optB88-vdW predicts that monoclinic WMoTe4 (Pm, no. 6) has a volume of 26.6 Å³ per atom.

PET-OMat-S+D3(BJ) (machine-learned potential) gives M'-type yttrium tantalate a volume of 12.3 Å³ per atom. Experiment gives it a volume of 12.22 Å³/atom (diffraction).

PET-OMAD-S (machine-learned potential) predicts that trigonal Ge3STe2 (P-3m1, no. 164) has a volume of 23.4 Å³ per atom.

DFT-PBE gives monoclinic NiSbS4 (P2/m, no. 10) (remark: doubtful: it relaxed to a cell whose proportions differ from the given one's by over 8%) a volume of 20.9 Å³ per atom.